Simulation summary

| Formula | Symmetry | System | Functional | Remark | Result | measured |
|---|---|---|---|---|---|---|
| Fr₃Rb₂AgSbP | #160 | - | AK13 | - | theoretical band gap 2.37 eV | - |
| Ag2PtI3Br | Amm2 | on the lattice of K2PtI3Br | r2SCAN meta-GGA | - | lowest zone-centre optic mode frequency (negative when imaginary) -47.38 cm^-1 | - |
| intermetallic Cu₇Cd | #225 | uniaxially strained by +0.75% along [001] | GFN1-xTB (tight binding) | - | energy relative to the unstrained structure -0.055 meV per atom; σ_uniaxial (tensile > 0) -0.068 GPa | - |
| MgZnLa2Ge2 | Immm | on the lattice of MgZnLa2Sn2 | PET-MAD-S 1.6 (machine-learned potential) | - | Hill shear modulus 22.69 GPa; isotropic Young's modulus in the Voigt–Reuss–Hill (VRH) scheme 55.25 GPa; isotropic Poisson ratio (VRH) 0.218; longitudinal sound velocity vl (polycrystalline) 3.496 km/s; shear sound speed (polycrystalline) 2.101 km/s; θD^el 228.9 K | - |
| Ca₂Pd₄As₃Sb | #115 | - | WC | - | density of states within about 0.2 eV of the Fermi energy 0.488 states/eV per atom | - |
| intermetallic Ta₄Re | #87 | pressure: 5 GPa | r2SCAN meta-GGA | - | density of states within about 0.2 eV of the Fermi energy 0.750 states/eV per atom | - |
| Y₂SbTe | #227 | - | SCAN+rVV10 | - | density of states within about 0.4 eV of the Fermi energy 0.371 states/eV per atom | - |
| LiAs3O8 | C2/m | +3% biaxial strain in the (001) plane | GW (G0W0@HSE06) | - | theoretical min. direct gap 4.117 eV | - |
| intermetallic Hf₅Ru₃ | #123 | - | PET-OMAD-S (machine-learned potential) | - | volume per atom 17.7 Å3/atom | - |
| coesite (silica) | #15 | uniaxially strained by -1.6% along [001] | r2SCAN meta-GGA | - | hole effective mass (harmonic mean over directions) 3.301 m0; energy relative to the unstrained structure 1.387 meV per atom; σ_uniaxial (tensile > 0) -2.084 GPa | - |
| zirconium indium nitride (Zr₃InN₂) | #194 | - | PET-OMAD-S (machine-learned potential) | without LO-TO splitting | maximum zone-center phonon frequency (no LO-TO splitting) 518 cm^-1 | - |
| SrCaO4 | C2/m | - | TASK | - | theoretical min. direct gap 3.467 eV | - |
| SnGe₆Se₃S₂Te₂ | #44 | pressure: 1 GPa | DFT (PBEsol) | - | volume per atom 22.8 Å3/atom | - |
| M-niobium pentoxide | - | uniaxially strained by +1% along [110] | DFT (PBEsol) | - | volume per atom 14.2 Å3/atom | unstrained Nb2O5 (I4/mmm): volume = 14.29 Å³/atom (diffraction) |
| intermetallic Pt₂Ni₃Pb₄ | #156 | pressure: 3 GPa | r2SCAN meta-GGA | - | volume per atom 18.5 Å3/atom | - |
| Rb2AgNiF6 | Fm-3m | - | PBEsol+SOC | - | magnetic moment 0.10 μ_B/atom | - |
| Sn₂Pb₂GeSTe₄ | #44 | (001) in-plane biaxial strain of +0.5% | HSE06@PBE | - | theoretical min. direct gap 0.964 eV | - |
| strontium platinum zinc germanide (Sr₂Pt₃ZnGe₄) | #115 | - | HSE06 hybrid DFT | - | theoretical band gap 0.00 eV | - |
| AgCd2GaTe4 | Pm | - | optB88-vdW | - | theoretical band gap 0.00 eV | - |
| CrFe4Rh | F-43m | - | DFT (PBEsol) | doubtful; without LO-TO splitting | maximum zone-center phonon frequency (no LO-TO splitting) 387 cm^-1 | - |
| Mo4Co4SiGe3 | P-43m | - | DFT (PBEsol) | - | volume per atom 14.3 Å3/atom | - |
| Ga2TeSe | P-6m2 | P-6m2 order with 0% unlike pairs | rev-vdW-DF2 | - | theoretical band gap 0.23 eV | GaTe0.5Se0.5 (alloy, monoclinic, C2/m): band gap = 1.8 eV (nanostructure, photoluminescence) |
| intermetallic MnIrCoAl | #93 | - | r2SCAN meta-GGA | - | volume per atom 12.8 Å3/atom | - |
| antifluorite magnesium germanide | - | - | HSE06 hybrid DFT | - | a-axis lattice constant 6.374 Å; crystallographic density Dx 3.109 g/cm³; ⟨dNN⟩ 2.760 Å; min. Mg–1NN distance 2.760 Å; maximum distance from Mg to its first-shell neighbors 2.760 Å | a = 6.38 Å (antifluorite, 298 K), density = 3.09 g/cm³ (298 K) |
| TiNiAl6 | C2/m | C2/m order with 50% unlike pairs | DFT-LDA | - | density of states within about 0.4 eV of the Fermi energy 0.445 states/eV per atom | - |
| Ca₂PbO₄ (calcium plumbate) | #139 | - | HSE06 hybrid DFT | - | theoretical min. direct gap 3.388 eV; hole effective mass (harmonic mean over directions) 0.604 m0 | - |
| intermetallic Au₂Ag₆Bi | #71 | - | MACE-MPA-0 (machine-learned potential) | - | volume per atom 19.5 Å3/atom | - |
| TaZr₂Ru₄Ge₂Si₂ | #71 | - | PET-OMAD-S (machine-learned potential) | - | bulk modulus 193 GPa | - |
| α-Ta₃Ge | - | - | DFT (PBEsol) | - | density of states within about 0.4 eV of the Fermi energy 0.656 states/eV per atom; Hill shear modulus 78.95 GPa; isotropic Young's modulus in the Voigt–Reuss–Hill (VRH) scheme 210.8 GPa; elastic stiffness constant C11 297.1 GPa; elastic stiffness constant C12 190.4 GPa; elastic stiffness constant C13 146.1 GPa | - |
| SrMg3SnN4 | Cm | - | r2SCAN meta-GGA | - | bulk modulus 108 GPa | - |
| manganese iridium oxide (Mn₂IrO₄) | #10 | - | DFT-LDA | - | magnetic moment 1.27 μ_B/atom | - |
| gallium yttrium nitride (GaY₂N₃) | #38 | - | r2SCAN meta-GGA | - | crystallographic density Dx 5.232 g/cm³; ⟨dNN⟩ 2.161 Å; a-axis lattice constant 4.816 Å; b-axis length 3.805 Å; unit cell dimension c 20.06 Å; Y-site bond distance averaged over the first neighbor shell 2.271 Å | - |